Calculated properties

[DFT (PBEsol)] CoPdZn2 (space group Fm-3m): V/N = 13 Å^3/atom
[DFT (r2SCAN)] orthorhombic diplatinum trioxide (space group Cmmm, no. 65): V/N = 12 Å^3/atom
[r2SCAN+rVV10] Lu3RhO6 (space group P21/c): V/N = 12 Å^3/atom
[r2SCAN+rVV10] Ga5BiP4 (space group P21): V/N = 22 Å^3/atom
[DFT (r2SCAN)] Be2B (space group I4/mcm): V/N = 7 Å^3/atom; vs experiment: Be2B (Fm-3m): volume 8.49 Å³/atom (diffraction)
[DFT (r2SCAN)] Ca4ScV3O12 (space group Ia-3): V/N = 13 Å^3/atom
[r2SCAN+rVV10] monoclinic OsSbTe (space group P21, no. 4): V/N = 22 Å^3/atom
[r2SCAN+rVV10] trigonal Mg2CdBi2 intermetallic (space group P-3m1, no. 164): V/N = 28 Å^3/atom
[DFT (r2SCAN)] Er4Mn3Ni13B4 (space group Amm2): V/N = 12 Å^3/atom
[DFT (r2SCAN)] monoclinic copper scandium oxide (CuSc2O4) (space group P21/c, no. 14): V/N = 11 Å^3/atom
[r2SCAN+rVV10] hexagonal C3Sb4 (space group P6/m, no. 175): V/N = 22 Å^3/atom
[DFT (r2SCAN)] tetragonal yttrium iron germanide (YFeGe) (space group P4/nmm, no. 129): V/N = 19 Å^3/atom
[r2SCAN+rVV10] triclinic BiMoSbSe5 (space group P1, no. 1): V/N = 27 Å^3/atom
[r2SCAN+rVV10] rhombohedral magnesium aluminum selenide (MgAl2Se4) (space group R-3m, no. 166): V/N = 24 Å^3/atom
[r2SCAN+U+rVV10] triclinic titanium tungsten oxide (TiW2O7) (space group P-1, no. 2): V/N = 11 Å^3/atom
[r2SCAN+rVV10] monoclinic gold chromium tin telluride (AuCrSnTe5) (space group Pm, no. 6): V/N = 29 Å^3/atom
[DFT (r2SCAN)] monoclinic magnesium platinum molybdenum oxide (MgPtMoO6) (space group P2/c, no. 13): V/N = 11 Å^3/atom
[DFT (r2SCAN)] orthorhombic Mn2PtAl intermetallic (space group Pmn21, no. 31): V/N = 14 Å^3/atom
[r2SCAN+rVV10] tetragonal Cu2PSe4 (space group I-42m, no. 121): V/N = 22 Å^3/atom
[optB88-vdW] monoclinic titanium chromium cobalt arsenide (Ti2CrCoAs2) (space group P21/m, no. 11): V/N = 14 Å^3/atom
[r2SCAN+rVV10] trigonal GeCF (space group P-3m1, no. 164): V/N = 13 Å^3/atom
[DFT (r2SCAN)] orthorhombic titanium vanadium carbide (Ti3VC4) (space group Cmmm, no. 65): V/N = 10 Å^3/atom
[DFT (r2SCAN)] Sr3TiO5 (space group P4/mmm), no spin: V/N = 15 Å^3/atom
[r2SCAN+rVV10] monoclinic tetraphosphorus nonaoxide (space group P21/m, no. 11): V/N = 12 Å^3/atom